DFT results

Pb4SSe2Te [No. 47] by PET-OMat-S (machine-learned potential) → ΔH_f -0.51 eV/atom
chromium sulfur bromide [No. 59] by DFT-r2SCAN → maximum local spin moment 3.051 μ_B; vs observed: ordered moment 3.09 μB (orthorhombic FeOCl-type, for Cr, 1.8 K, neutron powder diffraction)
copper antimony disulfide (100) [No. 62], 15.0 Å slab by DFT-PBEsol → surface energy per unit area 0.47 J m⁻²
θ-TaN [P-6m2], neutral N vacancy, under -1% of biaxial strain in the (0001) plane, 36-atom cell by DFT-PBEsol (remark: doubtful) → D(E) averaged from about 0.4 eV below to about 0.4 eV above E_F 0.161 states/eV per atom
InSb3Se6 [No. 8], neutral Se-site vacancy (site 5 of 6), 30-site supercell, all Δμ = 0 relative to the elemental phases by DFT (LDA) (remark: doubtful: it includes the strain energy of another functional's geometry) → defect formation energy 1.56 eV
ε-HfH2 [I4/mmm] by DFT (LDA) → D(E) averaged from about 0.4 eV below to about 0.4 eV above E_F 0.209 states/eV per atom
PtNiTe2 [No. 160], neutral Te-on-Pt antisite, 28 atoms/cell by PBE+D3(BJ) → D(E) averaged from about 0.4 eV below to about 0.4 eV above E_F 0.506 states/eV per atom
strontium hafnate [No. 74], K-for-Sr substitution, on 1 of 6 sublattice sites by DFT-PBE (remark: doubtful: the moment doesn't fit the electron count, so bands are partly filled on this k-mesh) → total spin magnetic moment of the cell 0.790 μ_B, maximum local spin moment 0.057 μ_B
MgRh, thin (110)-oriented layer, ~11 Å thick, outermost Rh replaced by Au by PBE+SOC → work function 4.08 eV
Ta2NbC2 [No. 166], vanadium-for-Ta substitution, on 1 of 14 sublattice sites by DFT-PBE → D(E) averaged from about 0.4 eV below to about 0.4 eV above E_F 0.364 states/eV per atom
maslovite (PtBiTe) by DFT-r2SCAN → D(E) averaged from about 0.4 eV below to about 0.4 eV above E_F 0.434 states/eV per atom
ordered Sc0.6Al0.4N [No. 139] by DFT-PBE → mean atomic volume 10.4 Å³/atom
CaMg2Bi2, (11-20) film, about 10 Å thick by DFT-PBE → theoretical minimum direct energy gap 0.637 eV
GaAl [C2/m], (100) surface, 9.5 Å film by DFT-PBEsol (remark: doubtful) → D(E) averaged from about 0.2 eV below to about 0.2 eV above E_F 0.449 states/eV per atom
FeSi-type PdAl (001), 7.4 Å slab by DFT-PBE → D(E) averaged from about 0.2 eV below to about 0.2 eV above E_F 0.318 states/eV per atom
GeBiSbTe4 [No. 160], 2D sheet, number of layers: 1 by rVV10 (remark: doubtful) → ionization potential (IP) 5.17 eV
lanthanum hexaboride [No. 221] by RPBE (remark: doubtful) → D(E) averaged from about 0.4 eV below to about 0.4 eV above E_F 0.134 states/eV per atom
ordered PtS0.5Se1.5 [No. 156] by SevenNet-0 (machine-learned potential) (remark: doubtful: it includes the strain energy of another functional's geometry) → ΔH_f -0.33 eV/atom
InAlPSb (11-20) [No. 160], 6.4 Å slab by DFT-PBE → conduction band minimum below the vacuum level 4.75 eV
InSbSTe2 [No. 160], As-for-Te substitution (6-fold site), on 1 of 14 sublattice sites by DFT (LDA) (remark: doubtful: it includes the strain energy of another functional's geometry) → substitution energy 0.72 eV
Ga2CO [R3m], (11-20) surface, 4.9 Å film by DFT-PBEsol → mean NN distance 1.900 Å, geometric slab thickness excluding atomic radii 3.730 Å, shortest interatomic contact 1.861 Å
TlGaTe2 [I4/mcm] by PET-OMAD-S (machine-learned potential) → mean atomic volume 29.4 Å³/atom; vs observed: volume 30.48 Å³/atom (diffraction)
Pt3S2Se4 [P-3m1], Bi substituting for Pt (next to 6 Se), 1 in 12 by r2SCAN+D3(BJ)-ATM → D(E) averaged from about 0.4 eV below to about 0.4 eV above E_F 0.194 states/eV per atom
In3SbS4 [No. 217] by AM05 → mean atomic volume 27.3 Å³/atom
R8 Ge [R-3], Ga substituting for Ge (site 1 of 2), 1 in 32 by PET-OMat-S (machine-learned potential) → substitution energy -0.08 eV
ordered MgCl1.5Br0.5 (11-20) [No. 187], 6.5 Å slab by HSE03 → ionization potential (IP) 7.39 eV
Na2Be3S4 [No. 187], neutral O interstitial, 27-site supercell, all Δμ = 0 relative to the elemental phases by DFT-PBEsol → defect formation energy -2.43 eV
Cd3SSeTe (100) [No. 44], 6.6 Å slab by DFT-PBEsol → conduction band minimum below the vacuum level 4.24 eV
alpha-platinum(IV) oxide [No. 164], 2D sheet, 3-layer by WC → theoretical bandgap 1.36 eV; vs observed: PtO2 (P-3m1): band gap 1.3 eV (film, optical)
CaNiZnP2 (100) [No. 119], 7.7 Å slab by PBE+rVV10L (remark: doubtful: it includes the strain energy of another functional's geometry) → surface energy per unit area 0.99 J m⁻²
chalcopyrite CdGeAs2 [I-42d], (110) surface, 6.3 Å film by HSE06+D3(BJ) → conduction band minimum below the vacuum level 4.50 eV
YAlN2 (11-20) [No. 166], 9.6 Å slab by DFT-HSE06 → ionization potential (IP) 3.95 eV